Compound & Space group & System & Theory & Remark & Result & measured \\
\hline
B2AsSb & R3m & -2% uniaxial strain along [0001] & PBEsol & - & energy relative to the unstrained cell 5.691 meV/atom; uniaxial stress, positive in tension -5.733 GPa & - \\
CoGeO$_4$V & Pnma & - & r2SCAN & - & largest spin moment on one atom 2.630 μB & - \\
L12 Fe$_3$Ga & - & - & WC & - & density of states within about 0.2 eV of the Fermi level 0.543 states/eV per atom; mean Fermi velocity 2.626 10⁵ m/s; spin polarisation near the Fermi level -1.38 %; largest spin moment on one atom 2.323 μB & Fe3Ga (Fm-3m): ordered moment 2.5 μB (for Fe) \\
HfSSe & - & freestanding sheet & HSE06@PBE & - & electron affinity 4.61 eV & - \\
barium hydride fluoride & F-43m & - & PET-OMat-S (machine-learned potential) & - & lowest optical phonon at the zone centre (negative if imaginary) 174.3 cm⁻¹ & - \\
bismuth titanate & C2/m & at 8 GPa & PET-MAD-S 1.6 (machine-learned potential) & - & volume 12.0 Å³ per atom & Bi4Ti3O12 (Fmmm) at ambient pressure: volume 12.97 Å³/atom (diffraction) \\
ordered Sn$_{0.5}$Si$_{0.5}$O$_2$ & Pmn2$_1$ & -0.5% biaxial strain in the (001) plane & vdW-DF-C09 & - & mean electron effective mass 0.29 electron masses & - \\
trinickel silicide & Pm-3m & - & WC & doubtful & density of states within about 0.2 eV of the Fermi level 0.461 states/eV per atom & - \\
Mg3PSb & P3m1 & at 2 GPa & GW (G0W0 from LDA) & - & computed smallest direct gap 1.219 eV & - \\
Al$_2$AsGa$_2$P$_3$ & Pm & +3.6% biaxial strain in the (100) plane & PET-OMAD-S (machine-learned potential) & - & volume 22.0 Å³ per atom & - \\
MnAuAl4 & I422 & +1.5% uniaxial strain along [001] & r2SCAN & - & net magnetic moment 0.43 μB per atom & - \\
2H-zinc sulfide & - & - & PBE & - & shear modulus (Hill average) 32.67 GPa; Young's modulus (Hill average) 84.82 GPa; elastic constant C11 116.1 GPa; elastic constant C12 52.07 GPa; elastic constant C13 39.32 GPa & shear modulus 33.3 GPa (single crystal), Young's modulus 87.3 GPa (single crystal), C11 131.2 GPa, C12 66.3 GPa, C13 45 GPa (wurtzite (2H), single crystal, 298 K) \\
simple cubic Ge & Pm-3m & - & PW91 & - & volume 20.0 Å³ per atom & Ge (Fd-3m): volume 22.64 Å³/atom (298 K, diffraction) \\
bismuth disulfide & C2/m & +1.6% uniaxial strain along [100], other dimensions held & PBEsol & - & computed band gap 1.01 eV & unstrained BiS2 (C2/m): optical gap 1.1 eV (at an unstated temperature, by UV-Vis-NIR spectroscopy) \\
cubic strontium titanate & Pm-3m & +1.6% biaxial strain in the (110) plane & rigid-ion Morse (force field) & without LO-TO splitting & highest zone-center phonon frequency 687 cm⁻¹ & unstrained SrTiO3 (cubic perovskite, Pm-3m): highest zone-centre phonon 544 cm⁻¹ (single crystal, 300 K, infrared ellipsometry) \\
CrN$_3$TaW & P-6 & - & MACE-MPA-0 (machine-learned potential) & without LO-TO splitting & highest zone-center phonon frequency 585 cm⁻¹ & - \\